DFT results

TiSnS4 in P-3m1, (0001) in-plane biaxial strain of +2.4%
functional: HSE06
remark: doubtful: the step to a band edge, which was taken from another method's bands, may not hold here
computed smallest direct gap: 1.139 eV

hafnium carbide (HfC) in P63mc, initially P63mc, polymorph 1
functional: PBEsol
computed smallest direct gap: 0.803 eV

gallium phosphide (GaP) in R-3m
functional: HSE06@PBE
computed smallest direct gap: 1.869 eV
measured: GaP (F-43m): smallest direct gap 2.9 eV (300 K)

Li2TaNbO6 in R3, +2.25% biaxial strain in the (11-20) plane, other dimensions held
functional: HSE06@PBE
computed smallest direct gap: 5.329 eV

BaPbSn2O6 in Amm2
functional: PW91
computed smallest direct gap: 1.324 eV

Mg3Zn5O8 in P3m1, (11-20) in-plane biaxial strain of +2%
functional: PBEsol
computed smallest direct gap: 0.986 eV

AlSc3O6 in R3, uniaxially strained by -3% along [0001]
functional: BLYP
computed smallest direct gap: 4.345 eV

CuAu-ordered Ga2PAs, (100) in-plane biaxial strain of +1%
functional: GW (G0W0 from PBE)
computed smallest direct gap: 1.334 eV
measured: GaP0.5As0.5 (alloy, F-43m): smallest direct gap 2.04 eV (polycrystal, 1e+17 carriers per cm³, 300 K, electroreflectance)

Ge3Si5 in P3m1, (0001) in-plane biaxial strain of -1%
functional: HSE06
computed smallest direct gap: 1.204 eV

In2GaAlP4 in I-4, (100) in-plane biaxial strain of -2%
functional: PBE0@PBE
computed smallest direct gap: 2.778 eV

CsH in Pm-3m
functional: GW (G0W0 from PBE)
computed smallest direct gap: 4.493 eV
measured: CsH (Fm-3m): band gap 4.4 eV (at zero pressure)

Sc2PbSnO6 in R3
functional: HSE06
computed smallest direct gap: 3.542 eV

Ge3TiO8 in C2/m, in the unit cell of Ge3SiO8
functional: HSE06
computed smallest direct gap: 4.051 eV

chalcopyrite cadmium germanium arsenide in I-42d
functional: HSE06@PBE
computed smallest direct gap: 0.245 eV
measured: band gap 0.53 eV (chalcopyrite, 298 K)

HfSSe in C2/m, sheared by +2.25% between the [010] and [001] axes
functional: GW (G0W0 from PBE)
computed smallest direct gap: 1.143 eV

hexagonal tungsten trioxide in P6/mmm
functional: r2SCAN
computed smallest direct gap: 1.733 eV
measured: WO3 (P21/c): smallest direct gap 3.5 eV (direct optical gap, photoelectrochemical)

Si6Ge5Sn in Cm, +4.5% shear strain between [010] and [100]
functional: HSE06
computed smallest direct gap: 0.782 eV

SnGeTe2 in Cm
functional: HSE06
computed smallest direct gap: 0.518 eV

cubic perovskite lanthanum aluminate
functional: PW91
computed smallest direct gap: 3.675 eV
measured: LaAlO3 (perovskite, R-3c): band gap 5.6 eV

aluminum monoxycarbide (Al2CO) in P-6m2, under 9 GPa pressure
functional: PBEsol
computed smallest direct gap: 2.026 eV

ScGa2AlO6 in R3, uniaxially strained by -1% along [11-20]
functional: PBE
computed smallest direct gap: 3.973 eV

Pb3Ge5S3Se5, sheet
functional: HSEsol
computed smallest direct gap: 1.628 eV

SiGe in Pm, uniaxially strained by -1.6% along [010]
functional: GFN1-xTB (tight binding)
remark: doubtful: the gap is so narrow that the bands may be crossed or inverted
computed smallest direct gap: 0.208 eV

yttrium niobate (YNbO4) in P-4m2
functional: GW (G0W0 from PBE)
computed smallest direct gap: 3.114 eV
measured: YNbO4 (C2/c): optical gap 4.4 eV (at an unstated temperature, from Tauc plots of transmittance, on a single crystal)